Calculated properties

Ir$_{3}$ScB [P6$_{3}$/mmc, No. 194]
functional: r²SCAN
bulk modulus: 249 GPa

NaAlC$_{2}$N$_{4}$ [Pnma, No. 62]
functional: r²SCAN+rVV10
volume: 12.4 Å³/atom

As$_{2}$Te$_{3}$ [Pnma, No. 62]
functional: HSE06+D3
computed band gap: 0.54 eV
experimental value: As2Te3 (amorphous): optical gap 0.83 eV (300 K, liquid quenched)

AlGaI$_{4}$ [C2/c, No. 15]
functional: r²SCAN
volume: 42.5 Å³/atom

CsMg6Al5Te14 [P1]
functional: r²SCAN
formation energy: -0.87 eV/atom

CsCl-type CuSc
functional: r²SCAN+rVV10, from the optical spectrum
plasma energy of the free electrons: 5.60 eV

AgSbTeO$_{6}$ [Pna2$_{1}$, No. 33]
functional: r²SCAN
shear modulus: 64.7 GPa
Young's modulus: 165 GPa

LaSiI [P$\bar{3}$m1, No. 164], (0001)-oriented surface
functional: r²SCAN
surface energy: 0.02 J/m2

ThPt$_{2}$S$_{4}$ [I4$_{1}$/a, No. 88]
functional: r²SCAN+D4
density: 8.87 g/cm³
energy above competing phases: 65 meV/atom

GaTl$_{2}$Mg$_{5}$ [I4/mcm, No. 140]
functional: r²SCAN
density: 5.65 g/cm³
energy above competing phases: 31 meV/atom
cohesive energy: 2.02 eV/atom
states at Fermi level: 0.37 per eV per atom

CoCuO$_{2}$ delafossite
functional: PBEsol with ACBN0's U's
mean U of the most electronegative anion's p shell by ACBN0: 5.0 eV

MnTiB$_{4}$ [P6/mmm, No. 191]
functional: r²SCAN
density: 4.96 g/cm³
cohesive energy: 6.17 eV/atom
states at Fermi level: 0.127 per eV per atom

CsRbMgCd2Te4 [P212121]
functional: r²SCAN+rVV10
shear modulus: 5 GPa
Young's modulus: 15 GPa

MgS$_{2}$ [Pa$\bar{3}$, No. 205]
functional: r²SCAN
computed least direct gap: 2.93 eV

Hf$_{2}$O [Pnnm, No. 58], (100)-oriented surface
functional: r²SCAN
work function: 4.34 eV

Cu$_{2}$Ba$_{2}$O$_{5}$ [Pna2$_{1}$, No. 33]
functional: r²SCAN+U
share of the heat-carrying phonons' scattering that is by four-phonon collisions at 300 K by the Boltzmann equation in r2SCAN+U: 6.7 %

TaIrO$_{4}$ [P2$_{1}$2$_{1}$2, No. 18]
functional: r²SCANh
remark: without LO-TO splitting
highest zone-center phonon: 832 cm-1

Mo$_{6}$O$_{3}$Br$_{8}$ [Pm$\bar{3}$m, No. 221]
functional: r²SCAN
magnetic moment: 0.12 μB/atom

YAsO3 [P21/c]
functional: r²SCAN+rVV10
bulk modulus: 102 GPa

TiGe2 [P6222]
functional: GGA-PBEsol
density: 6.91 g/cm³
energy above competing phases: 11 meV/atom
states at Fermi level: 0.45 per eV per atom
experimental value: TiGe2 (TiSi2 type, Fddd): density 6.69 g/cm³ (X-ray)

Be$_{3}$Cu$_{2}$Te$_{4}$ [P$\bar{4}$m2, No. 115], (100)-oriented surface
functional: r²SCAN+rVV10
remark: may be polar
surface energy: 0.48 J/m2

Ru$_{2}$SrO$_{6}$ [P$\bar{3}$1m, No. 162]
functional: r²SCAN
remark: without LO-TO splitting
highest zone-center phonon: 650 cm-1
experimental value: highest zone-centre phonon 632.5 cm⁻¹ (layered hexagonal, Ru honeycomb, powder, 300 K, polarized Raman)

SnP$_{2}$F$_{12}$ [Fd$\bar{3}$m, No. 227]
functional: r²SCAN, calibrated
isomer shift of ¹¹⁹Sn: 4.81 mm/s

Pb5Bi3 [Cmmm]
functional: r²SCAN+rVV10
spin polarisation of the current, negative for the minority spin: 0.00 %
root-mean-square Fermi velocity: 10.36 10⁵ m/s
lowest plasma frequency of any direction: 6.57 eV
resistivity times mean free path: 11.5 10⁻¹⁶ Ω m²
resistivity times mean free path, along the best axis: 10.8 10⁻¹⁶ Ω m²
resistivity times mean free path, along the worst axis: 12.1 10⁻¹⁶ Ω m²